Computed values

1. In3Al3P3Sb2As (10-10) surface [P31m, no. 157], 18.9 Å thick layer: DFT-PBE valence band maximum below the vacuum level 4.43 eV
2. Cs2O [R-3m], (11-20) surface, 10.6 Å film: DFT-r2SCAN valence band maximum below the vacuum level 2.01 eV
3. sphalerite-type cadmium selenide (110) surface, 8.8 Å thick layer: HSE06@PBE valence band maximum below the vacuum level 6.27 eV [expt.: CdSe (phase not stated): ionisation energy 6.62 eV (single crystal, (110) face, 1x1 surface)]
4. In2PSb [R3m], (11-20) surface, 4.4 Å film: DFT-PBE valence band maximum below the vacuum level 4.94 eV
5. Zn2SSe (11-20) surface [R3m, no. 160], 3.9 Å thick layer: HSE06@PBE valence band maximum below the vacuum level 6.68 eV
6. GdH3O3 (0001) surface [P6_3/m, no. 176], 3.6 Å thick layer: DFT-PBE valence band maximum below the vacuum level 5.45 eV
7. wurtzite AlP [P63mc], (10-10) surface, 13.4 Å film: HSE06@PBE valence band maximum below the vacuum level 6.16 eV
8. m-zirconia (001) surface, 10.4 Å thick layer: DFT-PBE valence band maximum below the vacuum level 7.01 eV
9. SrLaGaO4 [I4mm], (100) surface, 5.8 Å film: DFT-PBE valence band maximum below the vacuum level 4.06 eV
10. Cd3Zn2Se4Te (010) surface [Cm, no. 8], 6.5 Å thick layer: PBE+D3 valence band maximum below the vacuum level 5.49 eV
11. gallium selenide (GaSe) [P-6m2, no. 187], isolated sheet, layer count 1: r²SCAN+D3(BJ) valence band maximum below the vacuum level 6.14 eV [expt.: GaSe (P-6m2): ionisation energy 5.4 eV (ultraviolet photoemission in ultrahigh vacuum)]
12. germanium (Ge), (001) surface plane, H-terminated 14.4 Å slab: DFT-PBEsol valence band maximum below the vacuum level 4.58 eV
13. copper tungsten sulfide (Cu2WS4), isolated sheet: PBEsol+U valence band maximum below the vacuum level 5.98 eV
14. GeBi2S2Te2 [R3m, no. 160], isolated sheet, number of layers: 2: r²SCAN+rVV10 (remark: doubtful) valence band maximum below the vacuum level 5.38 eV
15. Si2GeSn (11-20) surface [R3m, no. 160], H-terminated 8.3 Å slab: DFT-PBE valence band maximum below the vacuum level 4.61 eV
16. Ag2GeS3 (100) surface [Cmc2_1, no. 36], 11.7 Å thick layer: DFT-PBEsol valence band maximum below the vacuum level 5.60 eV